Calculated properties

Te (space group P3121) was studied in DFT-PBEsol, where its VRH shear modulus G equals 23.31 GPa, its Hill-averaged Young's modulus equals 57.58 GPa, its elastic stiffness coefficient c11 equals 53.23 GPa, its elastic stiffness coefficient c12 equals 12.93 GPa, its elastic stiffness coefficient c13 equals 33.45 GPa and its elastic stiffness coefficient c33 equals 87.90 GPa. In experiments on it, the shear modulus is 16.7 GPa (A8), the Young's modulus is 41.4 GPa, the C11 is 32.7 GPa (single crystal, 295 K, sound velocity), the C12 is 9 GPa (single crystal, 293 K, ultrasonic), the C13 is 24.9 GPa (trigonal, single crystal, 298 K) and the C33 is 70 GPa (trigonal, single crystal).
Within DFT-r2SCAN, Ga₃BNP₃ (space group Amm2, #38) is found to have a bulk modulus B0 of 120 GPa.
Within AM05, MgHfPd₂ (space group Fm3̄m, #225) (remark: without LO-TO splitting) is found to have a top zone-centre optical mode of 272 cm⁻¹.
LuAs₂O₄Cl (space group P4/mmm, #123) (lattice parameters set to LuSb₂O₄Cl values) was studied in DFT-PBEsol, where its computed smallest valence-to-conduction band gap at the same k-point equals 0.929 eV.
Within r²SCAN+D3(BJ), Li₂PbF₆ (space group P3̄1m, #162) (remark: doubtful: it includes the strain energy of another functional's geometry) is found to have an enthalpy of formation of -2.7 eV/atom.
Within optB88-vdW, NbVW2 (space group Cmmm) is found to have a computed bandgap energy of 0.0 eV.
FeAs₂ (space group Pnnm, #58) was studied in DFT-r2SCAN, where its enthalpy of formation equals -0.1 eV/atom. As measured, it has a formation enthalpy of -86 kJ/mol (powder, high-temperature calorimetry by Stolyarova).
RuRh₇ (space group Fm3̄m, #225) was studied in DFT-PBEsol, where its electron-phonon resistivity at 300 K equals 6 uOhm cm.
Ti₂MoSn (space group Cmcm, #63) was studied in DFT-HSE06, where its electronic density of states near the Fermi level (within about 0.2 eV) equals 0.245 states/eV per atom.
Within DFT-PBEsol, lautite (CuAsS) is found to have a Debye characteristic temperature from elastic data of 313.8 K.
LiSn₂I₅ (space group C2, #5) (+2% uniaxial strain parallel to [100]) was studied in AM05, where its energy relative to the unstrained structure equals 0.562 meV per atom and its tension-positive uniaxial stress equals 0.232 GPa.
Within DSH, GaAl2As3 (space group C222) is found to have a computed smallest valence-to-conduction band gap at the same k-point of 2.175 eV.
ZrAuCu₄ (space group F4̄3m, #216) ((111) biaxial strain, ε∥ = +1.6%, ε⊥ = 0) was studied in DFT-HSE06, where its computed bandgap energy equals 0.0 eV.
Within optPBE-vdW, BeHF (space group I2₁2₁2₁, #24) is found to have a V/N of 10 Å³ per atom.
Ca₄GaSb (space group P4/mmm, #123) was studied in DFT-PBEsol, where its a equals 5.156 angstrom, its unit-cell parameter c equals 7.363 angstrom, its density equals 2.984 g/cm³ and its nearest-neighbor distance averaged over all atoms equals 3.126 angstrom.
Nb₃Mo₃PtAl (space group Pmm2, #25) was studied in DFT-r2SCAN, where its electronic density of states near the Fermi level (within about 0.2 eV) equals 1.065 states/eV per atom.